Mg2CdZnO4 in Cm was studied in PBEsol+U, where its me* equals 0.25 m_e.

PbZn3Se3Te in Pmm2 was studied in DFT-PBEsol, where its heat of formation equals -0.45 eV per atom.

When unstrained AgNCO (P21/m) is measured, the volume is 14.89 Å³/atom (diffraction). Within DFT (LDA), AgNCO in P21/m (+2% biaxial strain in the (001) plane) is found to have a V/N of 13.6 Å³ per atom.

Within GW (G₀W₀@HSE06), BiSO3F in P21/m is found to have a calculated E_gap of 5.63 eV.

Within DFT (r2SCAN), Zn4SSeTe2 in I-42m is found to have a me* of 0.14 m_e.

B19 TiPt was studied in rev-vdW-DF2, where its calculated E_gap equals 0.00 eV.

Within B3PW91, Al3BN3P in P3m1 (on the lattice of Ga3BN3P) is found to have a calculated direct band gap of 2.513 eV.

Within DFT (r2SCAN), Ti4CN3 in Cmmm (remark: without LO-TO splitting) is found to have a highest optical phonon frequency at Γ of 691 1/cm.